Computed values

Within GGA-PBE, yttrium fluoride (space group Pnma) (+3% biaxial strain in the (001) plane) is found to have a volume per atom of 12.7 Å3/atom. When unstrained YF3 (Pnma) is measured, the volume is 11.95 Å³/atom (diffraction).
Within AM05, PbSi₅Ge₆ (space group Cm) is found to have a near-Fermi-level density of states (DOS, window half-width ≈ 0.4 eV) of 0.072 states/eV per atom.
orthorhombic zinc germanium nitride (space group Pna2₁) (+3% uniaxial strain along [010]) was studied in GGA-PBE, where its longest Zn–neighbour distance in the first coordination sphere equals 2.101 Å and its avg. transverse strain εT equals -0.738 %.
Within GGA-PBE, V₂CO (space group R3̄m) is found to have a near-Fermi-level density of states (DOS, window half-width ≈ 0.2 eV) of 0.504 states/eV per atom and a mean Fermi speed of 4.163 10⁵ m/s.
Within MS2, a two-dimensional crystal of Mo₂S₃Se (remark: doubtful) is found to have an ionization potential of 6.17 eV.
Within LDA, MoAsF (space group R3m) (+1.5% uniaxial strain along [1-100]) (remark: doubtful) is found to have a me* of 0.91 m_e.
ScAlN₂ (space group R3m) (-0.75% biaxial strain in the (10-10) plane) was studied in GGA-PBEsol, where its calculated min. direct gap equals 3.086 eV.
Within EAM (force field), Fe5Ni2 (space group C2/m) (+1.2% biaxial strain in the (001) plane) is found to have a volume per atom of 11.3 Å3/atom.
Within MACE-MPA-0 (machine-learned potential), Hf₄Ti₄Si₅ (space group Cmmm) (+1.5% biaxial strain in the (001) plane) (remark: doubtful: it relaxed to a cell whose proportions differ from the given one's by over 8%) is found to have a strain-induced change in total energy of 1.576 meV per atom and a ⟨σ∥⟩ (tension positive) of 0.937 GPa.
Within r²SCAN, AgHgO (space group P4/mmm) is found to have a calculated bandgap energy of 0.00 eV.
anti-ThCr2Si2-type La₂BiO₂ was studied in r²SCAN, where its formation energy equals -2.98 eV per atom.
diamond-cubic germanium was studied in PBE+D3(BJ), where its Poisson's ratio νH in the Hill approximation equals 0.196, its empirical Vickers hardness estimate equals 6.980 GPa, its isotropic aggregate VP equals 4.872 km s⁻¹, its polycrystalline transverse sound velocity equals 2.997 km s⁻¹ and its elastic Debye temperature θD equals 344.1 K. When it is measured, the Poisson's ratio is 0.27 (diamond, 300 K), the microindentation hardness is 7.644 GPa, the longitudinal speed of sound is 5400 m/s (low frequency), the transverse speed of sound is 3.26 km/s and the Debye temperature is 370 K (diamond structure, approximate value).